Computed values

compound, symmetry, case, functional, remark, result, lab value
cubic lithium sulfide, -, biaxially strained by +2.4% in the (110) plane, revPBE+D3(BJ), -, elastic strain energy 5.420 meV per atom; average in-plane stress (tensile positive) 2.506 GPa, -
AlGaInP3, P3m1, -, GW (G0W0@PBE), -, calculated electronic band gap 1.85 eV, -
Na2TaNbO6, R3, -, SevenNet-0 (machine-learned potential), -, K_0 111 GPa, -
Sn2SbPCl2, -, "two-dimensional (2D) nanosheet, cell parameters taken from Sn2AsPCl2", PBEsol, doubtful, E_vac − E_VBM 4.72 eV, -
cubic aluminum fluoride, -, [001] axis strained uniaxially by +3%, PBEsol, without LO-TO splitting, ω_max(Γ) 671 1/cm, -
brannerite-type cadmium metavanadate, C2/m, biaxially strained by +2% in the (010) plane, PBEsol, -, atomic volume 12.1 Å^3/atom, unstrained CdV2O6 (C2/m): volume = 12.01 Å³/atom (diffraction)
ReV2WS8, Pmm2, -, r²SCAN+D3(BJ), -, electronic DOS in a window of about ±0.4 eV centered on the Fermi energy 0.258 states/eV per atom, -
BiBaO2I, Cmcm, -, PBE+D4, -, calculated lowest direct bandgap 3.178 eV, -